Simulation summary

At the mBJ level, Al2O3 (R-3, No. 148) shows a calculated Eg of 7.49 eV. In experiments on Al2O3 (α, R-3c), the band gap is 8.8 eV (300 K).

At the PET-OMAD-S (machine-learned potential) level, tetragonal SiS2 (+0.8% biaxial strain in the (001) plane) (remark: without LO-TO splitting) shows a maximum zone-center phonon frequency (no LO-TO splitting) of 539 cm-1. When unstrained SiS2 (bulk chain structure of edge-sharing tetrahedra, Ibam) is measured, the highest zone-centre phonon is 630 cm⁻¹ (Raman).

At the RPBE level, PtPdSi2 (Pmc2_1, No. 26) (-1% biaxial strain in the (001) plane) (remark: doubtful: the k-mesh, or the interpolation on it, may be too coarse) shows a mean density of states in a window of roughly ±0.2 eV centred on EF of 0.254 states/eV per atom.

According to PBEsol, KSrHfBiO6 (P4_2/mmc, No. 131) has a mean atomic volume of 14.1 Å3/atom.